First-principles data

r2SCAN gives Cs6Li6Fe6AsS11 in P1 a largest spin moment on one atom of 3.396 μB.

PBEsol predicts that a neutral Ar interstitial in Hf12TiAl3 in P4/mmm (32-atom cell, from the pure elements) has a formation energy of 6.18 eV.

HSE03 gives a (110)-oriented ZrSnS4 surface in Imma (5.1 Å thick film) a computed band gap of 2.02 eV.

LDA predicts that Cl_F (next to 1 Ga) in MgAg2GaF7 weberite (1 out of 28) has a computed widest gap near the Fermi level of 1.335 eV and a computed gap between filled and empty levels of 1.335 eV.

PET-OMat-S+D3(BJ) (machine-learned potential) gives Cs4Na2Li2TeSe3 in Fmm2 a shear modulus (Hill average) of 9.83 GPa, a Young's modulus (Hill average) of 25.25 GPa, a highest zone-centre vibration of the computed cell of 284.7 cm⁻¹, an energy of mixing from Cs2NaLiTe2 and Cs2NaLiSe2 in the P-4m2 structure of 8.314 meV/atom, a Poisson's ratio (Hill average) of 0.284 and a longitudinal speed of sound in a polycrystal of 2.816 km/s.

MN15 gives Na_i (q = 0) in Na2Te3Mo3O16 in C2 (periodic cell with 24 atoms) (remark: doubtful) a computed widest gap near the Fermi level of 3.530 eV. Experimentally, undoped Na2Te3Mo3O16 (C2) has a band gap of 2.95 eV.

r2SCAN gives Mn substituting for Ti (site 1 of 4) in Ti5Mo3 in Pmm2 (1 in 20) a lattice constant a of 3.163 Å, a lattice constant b of 6.325 Å, a lattice constant c of 6.412 Å, a mean distance from the doped site to its 14 nearest neighbours of 2.905 Å and a change in volume per atom of -1.916 %.

LDA predicts that a (11-20)-oriented Mo2Ru3Ni surface in P-6m2 (6.8 Å thick film) (remark: doubtful: it includes the strain energy of another functional's geometry) has a surface energy of 3.22 J/m2.

PET-OMAD-S (machine-learned potential) gives a (100)-oriented CaZnGa3 surface in I-4m2 (8.3 Å thick film) a surface energy of 0.82 J/m2.

TASK gives the (11-20) surface of WMoGe2 in P-6m2 (11.1 Å film) a computed band gap of 0.00 eV.

PBEsol predicts that a (010)-oriented CsK2Cl3 surface in Immm (13.1 Å thick film) has a surface energy of 0.09 J/m2.

LDA gives VTeSe4 in C2/m (remark: doubtful: it includes the strain energy of another functional's geometry) a formation energy of -0.23 eV/atom.